Calculated properties

| crystal | space group | case | method | remark | result | measured |
|---|---|---|---|---|---|---|
| AuCu3-type UPb3 | - | - | HISS | not the ground state | theoretical bandgap energy 0.00 eV | band gap = 0 eV (a metal, no gap) |
| Hf2MnCo3 | P63/mmc | - | SOGGA | not the ground state | electronic density of states near the Fermi level (within about 0.4 eV) 1.180 states/eV per atom; spin polarization ratio near the Fermi energy -12.90 %; maximum atom-resolved spin moment 2.083 Bohr magnetons | - |
| IrNiCuAl (110) surface | F-43m | 4.1 Å film | DFT (PBEsol) | - | work function Φ 4.88 eV | - |
| In5AlAs6 | P31m | - | DFT (r2SCAN) | - | volume 27.4 Å3/atom | - |